GGA-PBEsol run on MnZnCo2Se4 [P-42m, No. 111] (remark: doubtful) finished: mixing enthalpy with respect to P-43m MnCo3Se4 and P-43m MnZn3Se4 = 55.19 meV/atom, isotropic Poisson ratio (VRH) = 0.295, polycrystalline longitudinal sound velocity = 3.449 km s⁻¹, polycrystalline shear wave velocity = 1.860 km s⁻¹, Debye characteristic temperature from elastic data = 228.9 K
EAM (force field) run on Ta5W3 [Cmmm, No. 65] finished: lowest Γ-point phonon frequency excluding acoustic modes (imaginary reported as negative) = 84.54 cm^-1
r²SCAN run on MnZnSi [I4/mmm] finished: DOS within ~0.2 eV of EF = 0.485 states/eV per atom, spin polarization near EF = -46.90 %, largest atomic spin magnetic moment = 0.867 μ_B
SevenNet-0 (machine-learned potential) run on ZrAlSe [P4/nmm, No. 129] finished: elastic stiffness coefficient c44 = 35.70 GPa, isotropic Poisson ratio (VRH) = 0.341
HSEsol run on BaCaBi2O4I2 [Amm2, No. 38], +3% biaxial strain in the (001) plane finished: theoretical Eg = 3.61 eV
rev-vdW-DF2 run on W4C3 [I4/mmm] (remark: doubtful: it includes the strain energy of another functional's geometry) finished: formation energy per atom = 0.09 eV/atom
LDA run on LaRh2Si2C [I4/mmm], on the lattice of LaRh2Si2N finished: DOS within ~0.2 eV of EF = 0.426 states/eV per atom
GGA-PBEsol run on Ag2InBiCl6 [R3, No. 146] finished: lowest Γ-point phonon frequency excluding acoustic modes (imaginary reported as negative) = 39.59 cm^-1, direction-averaged optical dielectric constant = 4.802, static refractive index n(0) averaged over directions = 2.191, double refraction (ne − no) = -0.020
r²SCAN+D3(BJ) run on Rb2Ag2TiSe4 [C222, No. 21] finished: direction-averaged optical dielectric constant = 5.099, static refractive index n(0) averaged over directions = 2.258
GGA-PBEsol run on Mg2LaNbO6 [R3, No. 146] finished: ε(0) = 20.2
r²SCAN+D3(BJ) run on BiTaO4 [Cm, No. 8] finished: lowest Γ-point phonon frequency excluding acoustic modes (imaginary reported as negative) = 90.11 cm^-1, direction-averaged optical dielectric constant = 4.813, static refractive index n(0) averaged over directions = 2.194
HSE run on Ba4MgTe5 [R-3m] finished: theoretical Eg = 2.15 eV
GGA-PBEsol run on YLu3Zr2P6 [Amm2, No. 38], -1.5% biaxial strain in the (010) plane finished: theoretical Eg = 0.00 eV
LDA run on TiRuAl2 [Fm-3m], on the lattice of TiAgAl2 finished: magnetic moment = 0.00 μB/atom
GGA-PBEsol run on BaTiO3 [R-3, No. 148] (remark: without LO-TO splitting) finished: top zone-centre optical mode = 681 cm^-1; vs experiment: BaTiO3 (tetragonal perovskite, P4mm): highest zone-centre phonon = 520 cm⁻¹ (powder, 300 K, Raman spectroscopy)
rVV10 run on BiInSe3 [R3m, No. 160] finished: lowest Γ-point phonon frequency excluding acoustic modes (imaginary reported as negative) = 39.19 cm^-1
GGA-PBEsol run on Al5As2P3 [R3m, No. 160] (remark: without LO-TO splitting) finished: top zone-centre optical mode = 453 cm^-1
r²SCAN run on beta-ZrSi finished: maximum distance from Zr to its first-shell neighbors = 2.911 Å
rev-vdW-DF2 run on FrRbAg2Te2 [P-3m1], +1.12% shear strain between [11-20] and [1-100] finished: energy relative to the unstrained structure = 0.242 meV/atom, tangential stress = 0.192 GPa
r²SCAN run on CaZn2H3O3F3 [Cm, No. 8] finished: ε(0) = 7.3
LDA run on VMnAl2 [Imm2] finished: mean atomic volume = 12.3 Å^3/atom
SG4 run on MgLa3O [Pm-3m, No. 221] finished: compression modulus = 60 GPa
PET-MAD-S 1.6+D3(BJ) (machine-learned potential) run on LuHAt2 [P63/mmc], at 1 GPa (remark: without LO-TO splitting) finished: top zone-centre optical mode = 919 cm^-1
GGA-PBEsol run on Cd2InAl3O8 [R-3m, No. 166] finished: elastic stiffness coefficient c13 = 114.3 GPa, elastic stiffness coefficient c33 = 359.2 GPa, elastic stiffness coefficient c44 = 55.27 GPa, isotropic Poisson ratio (VRH) = 0.325, polycrystalline longitudinal sound velocity = 6.651 km s⁻¹, polycrystalline shear wave velocity = 3.384 km s⁻¹
HSE run on FeSi-type RuSi [P213], -1.5% uniaxial strain along [001] finished: theoretical minimum direct energy gap = 0.845 eV, energy relative to the unstrained structure = 2.244 meV/atom, uniaxial tensile stress (negative in compression) = -3.797 GPa; vs experiment: unstrained RuSi (P213): band gap = 0.26 eV (electrical transport)
optB88-vdW run on Cs2HfCl4Br2 [C2/m, No. 12] finished: lowest Γ-point phonon frequency excluding acoustic modes (imaginary reported as negative) = 41.55 cm^-1
GGA-PBEsol run on Zr3PtPd2Al3 [P-62m] (remark: without LO-TO splitting) finished: top zone-centre optical mode = 332 cm^-1
WC run on chalcopyrite AgGaS2 [I-42d], +1.5% uniaxial strain along [001] finished: lowest Γ-point phonon frequency excluding acoustic modes (imaginary reported as negative) = 32.47 cm^-1
r²SCAN run on Fr2NaGaCl5F [I4mm], +3.6% shear strain between [110] and [001] finished: average nearest-neighbor distance ⟨dNN⟩ = 2.515 Å, d_min(Na–first shell) = 2.380 Å, maximum distance from Na to its first-shell neighbors = 2.380 Å
r²SCAN run on SnGe4C [I-4m2] (remark: doubtful: the average over energy may be far from the value at the Fermi level itself, and can even change the other way) finished: DOS within ~0.2 eV of EF = 0.166 states/eV per atom
HSE run on SnGeS4 [I-4, No. 82] finished: theoretical Eg = 3.33 eV
HSE run on CdHgSe2 [Cm, No. 8], +1.5% biaxial strain in the (001) plane finished: theoretical minimum direct energy gap = 0.593 eV